Formula & Symmetry & Functional & Volume [Å³ per atom] & experimental value \\
\hline
Cd$_{13}$Te$_{16}$Tl$_2$ & P$\bar{4}$m2, No. 115 & r2SCAN+rVV10 & 35.0 & - \\
Lu6Zr13N20 & R-3m & r2SCAN & 12.5 & - \\
rutile-type ZrO2 & P42/mnm & r2SCAN & 12.9 & ZrO2 (P21/c): volume 11.74 Å³/atom (diffraction) \\
F$_4$Pb$_2$SZn & Pm, No. 6 & r2SCAN & 16.3 & - \\
K3Ta2As4O12Cl & P-3 & r2SCAN & 17.6 & - \\
Ba$_3$O$_9$W$_2$ & R$\bar{3}$c, No. 167 & r2SCAN & 14.9 & volume 14.80 Å³/atom (diffraction) \\
Ge$_3$O$_{16}$Zr$_5$ & I$\bar{4}$, No. 82 & r2SCAN & 10.8 & - \\
MoO$_5$Si & P4/n, No. 85 & r2SCAN+U & 12.2 & - \\
Bi2Sb2TeSe5 & P2/m & r2SCAN+rVV10 & 29.1 & - \\
CeHfO$_8$Si$_2$ & I$\bar{4}$m2, No. 119 & r2SCAN & 11.7 & - \\
Ta2Ge2C & P63/mmc & r2SCAN & 15.4 & - \\
B$_{12}$H$_{12}$Zn & C2/c, No. 15 & r2SCAN & 10.5 & - \\